With PBEsol, we obtain for bismuth scandate (P3m1, no. 156) a density ρ of 7.636 g/cm^3, an average nearest-neighbor distance of 2.212 Å, a lattice parameter a of 3.564 Å and a mean Bi-site bond distance (CN = 6) of 2.400 Å. With PBEsol, we obtain for Sr2ZrNbO6 (P4/mmm) (at 3 GPa) a volume per atom of 13.3 Å^3/atom. Calculations on CuAlCl$_2$Br$_2$ (Cm, no. 8) (-2% uniaxial strain along [010]) with LDA yield a calculated minimum vertical band gap of 1.501 eV. In experiments on unstrained CuAlCl2Br2 (alloy, P-42c), the optical gap is 4.39 eV (diffuse reflectance onset). Calculations on K$_2$NaCl$_3$ (I4/mmm, no. 139) (-3% biaxial strain in the (001) plane) with WC yield a reciprocal of the direction-averaged inverse hole effective mass of 1.732 m₀. Calculations on cubic perovskite CsCaF3 (Pm-3m) (+1% biaxial strain in the (001) plane) with PBEsol yield a density ρ of 4.165 g/cm^3, an average nearest-neighbor distance of 2.435 Å, a shortest bond length from Ca to its first coordination sphere of 2.232 Å, a longest Ca–neighbour distance in the first coordination sphere of 2.266 Å and a (001) out-of-plane strain of -0.484 %. Calculations on TaNbSb$_2$ (Imm2, no. 44) with PW91 yield a volume per atom of 21.8 Å^3/atom. Calculations on Pt$_{10}$In$_2$CS (Pmmm, no. 47) with SevenNet-l3i5 (machine-learned potential) yield a softest optical mode frequency at q = 0 (negative if unstable) of -253.3 cm-1. Calculations on tetragonal SrNbO$_3$ (at 5 GPa) with RPBE yield a density of electronic states g(E) within roughly 0.2 eV on either side of the Fermi level of 0.253 states/eV per atom. Calculations on rock-salt HfN (Fm-3m) with RPBE yield an enthalpy of formation of -1.49 eV per atom. In experiments on it, the formation enthalpy is -368.84 kJ/mol, or -1.9114 eV/atom (298 K). Calculations on WMoS$_2$Se$_2$ (Pm, no. 6) (+2% biaxial strain in the (001) plane) with HSE06 yield a calculated band gap E$_g$ of 1.03 eV. In experiments on WMoS2Se2 (alloy, P63/mmc), the optical gap is 1.74 eV (nanostructure, UV-Vis absorbance). With PBE+D3(BJ), we obtain for PbCdI₄ (P3m1) (biaxially strained by +3.6% in the (0001) plane, cell otherwise fixed) a softest optical mode frequency at q = 0 (negative if unstable) of 12.99 cm-1. Calculations on CoPt$_2$NiSi$_2$ (R3m, no. 160) (at 6 GPa) with r2SCAN yield a density of electronic states g(E) within roughly 0.2 eV on either side of the Fermi level of 0.589 states/eV per atom.